Simulation summary

compound & symmetry & case & expt. & functional & remark & result \\
\hline
Ca2Ni6In & I41/amd & - & - & DFT-r2SCAN & - & largest atom-resolved magnetic moment 0.22 μ_B; saturation magnetization 0.09 T; spin polarization ratio at the Fermi energy (absolute value) 31 %; magnetic energy difference ΔE = E$_{other}$ − E$_{FM}$ (lowest-energy other order) 2 meV per magnetic atom \\
CoMnO$_{6}$Sb & C2, monoclinic & - & - & r2SCAN+U & - & calculated density 5.93 g/cm^3 \\
Y2ThTe3 & Immm & - & - & r2SCAN+rVV10 & - & calculated density 7.39 g/cm^3; E$_{hull}$ (compound itself excluded from the hull) 75 meV atom⁻¹; E$_{coh}$ 5.18 eV per atom; D(E$_{F}$) 0.69 per eV per atom \\
Al$_{4}$HeTi$_{4}$ & I4/mmm, tetragonal & - & - & DFT-r2SCAN & - & net magnetic moment μ 0.0 μB/atom \\
SnS (dopant: Na, doping density: 10^18.68/cm³, growth: 340 °C at anion share 1) & - & - & - & r2SCAN & - & log10 of the free hole concentration p in cm⁻³ 19.60; chemical potential excess over saturation -0.298 eV \\
GeLa$_{3}$ & Pm$\bar{3}$m, cubic & - & - & DFT-PBE & - & formation energy from the elements -0.4 eV per atom \\
InMg$_{2}$NbO$_{6}$ & R3, rhombohedral & - & - & r2SCAN+rVV10 & - & E$_{hull}$ (compound itself excluded from the hull) 25 meV atom⁻¹ \\
F$_{2}$OZn$_{2}$ & P$\bar{3}$m1, trigonal & - & - & DFT-HSE06 & - & theoretical band gap E$_{g}$ 4.1 eV \\
BiI$_{6}$Te & R3, rhombohedral & - & - & rev-vdW-DF2 & - & net magnetic moment μ 0.1 μB/atom \\
CsCl-type AlCo & - & - & - & DFT-PBE & - & atomic volume 12 Å³ per atom \\
alpha-AlNaO$_{2}$ & R$\bar{3}$m, rhombohedral & - & - & DFT-r2SCAN & - & theoretical band gap E$_{g}$ 5.9 eV \\
H$_{3}$NiPr & Cmcm, orthorhombic & compare: mixture & - & DFT (LDA) & 4f levels left out & theoretical Kohn–Sham gap in the local-density approximation (LDA) 0.00 eV \\
B2 ClCs & - & - & electronic permittivity 2.6 (table mostly at 300 K) & DFT-r2SCAN & - & high-frequency dielectric constant ε$_{∞}$ (r2SCAN) 2.77 \\
tetragonal CsO$_{4}$Tc & - & - & - & DD-r2SCANH with spin-orbit coupling & - & theoretical band gap E$_{g}$ 7.2 eV \\
MgCd4Cl10 & R-3m & - & - & DD-r2SCANH with spin-orbit coupling & - & offset of the lowest direct gap above the band gap computed with DD-r²SCANH 0.00 eV \\
Sb$_{3}$Sc$_{5}$ & P4/nmm, tetragonal & - & Sb3Sc5 (Pnma): formation enthalpy -763.2 kJ/mol, or -0.9888 eV/atom (powder, 298 K, high-temperature direct synthesis calorimetry) & DFT-PBEsol & - & formation energy from the elements -0.9 eV per atom \\
solute Mg in host Cu (T = 505 °C, +0.6 GPa applied) & - & - & - & LDA & positive pressure is hydrostatic tension & solute–vacancy exchange barrier 0.325 eV; solute-induced relaxation volume 5.07 Å³; attempt rate 6.17 THz; log₁₀ solute diffusivity (cm²/s) -14.95 \\
Ba2CuSi & Pmmn & (001) surface & - & DFT-r2SCAN & - & E$_{surf}$ 0.4 J/m2 \\
PPt$_{2}$Rh$_{4}$ & P4/mmm, tetragonal & - & - & DFT-r2SCAN & - & net magnetic moment μ 0.0 μB/atom \\
Ca$_{3}$GeO$_{5}$ & Pmn2$_{1}$, orthorhombic & - & - & DFT-r2SCAN & - & theoretical smallest direct band-gap energy E$_{g}$,dir 3.79 eV \\
EuK$_{2}$Pt$_{2}$ & P$\bar{3}$m1, trigonal & - & - & DFT-PBE & - & calculated density 6.69 g/cm^3; E$_{hull}$ (compound itself excluded from the hull) 299 meV atom⁻¹; E$_{coh}$ 3.24 eV per atom; D(E$_{F}$) 0.99 per eV per atom \\
AuBaCu & P$\bar{6}$m2, hexagonal & (10$\bar{1}$2) surface plane & - & DFT-PBE & - & E$_{surf}$ 0.6 J/m2 \\
AlH$_{6}$La & R$\bar{3}$m, rhombohedral & Be-on-Al substitution (BeAl) & - & r2SCAN, against HSE06's band edges & - & donor ionization energy 1.17 eV; dopant's acceptor transition level relative to the VBM 2.19 eV; depth ΔE of the deepest defect level from the closer of E$_{c}$ and E$_{v}$ 1.17 eV \\
AuSbTe & C2/c, monoclinic & - & - & r2SCAN+rVV10 & - & formation energy of the most stable exchange antisite pair 0.48 eV \\